Calculated properties

C10H14O4Pt (P-1), at 2 GPa / rVV10 / V/N 8.3 Å³/atom; vs measured: C10H14O4Pt (P-1) at ambient pressure: volume = 9.54 Å³/atom (200 K, diffraction)
Fe2Pt7 (P-31m), +0.5% uniaxial strain along [0001] / MEAM (force field) / V/N 14.4 Å³/atom
C13H10N4O5 (C2, #5), at 0.5 GPa / rVV10 / V/N 9.3 Å³/atom; vs measured: C13H10N4O5 (C2) at ambient pressure: volume = 9.89 Å³/atom (120 K, diffraction)
BaPb2 (P-3m1) / WC / V/N 36.6 Å³/atom
Cu4PtAl5 (P4/mmm) / PBEsol / V/N 13.3 Å³/atom
Hf2Se3Te3Ti (P3m1, #156) / rev-vdW-DF2 / V/N 26.3 Å³/atom
CuAuSn intermetallic (I4/mmm, #139), +2% (001) biaxial strain / r2SCAN / V/N 18.4 Å³/atom
CoCu7 intermetallic (P-6m2, #187) / r2SCAN / V/N 12.5 Å³/atom
PtCuF6 (platinum copper fluoride) (R-3, #148), at 4 GPa / PBEsol / V/N 11.3 Å³/atom; vs measured: PtCuF6 (P-1) at ambient pressure: volume = 12.28 Å³/atom (diffraction)
Hf8Ru3Zn (P4/mmm) / r2SCAN / V/N 18.7 Å³/atom
AgAlSiTe4 (I-4) / PBEsol / V/N 29.5 Å³/atom
MnCrB4 (manganese chromium boride) (P6/mmm, #191) / PBEsol / V/N 7.4 Å³/atom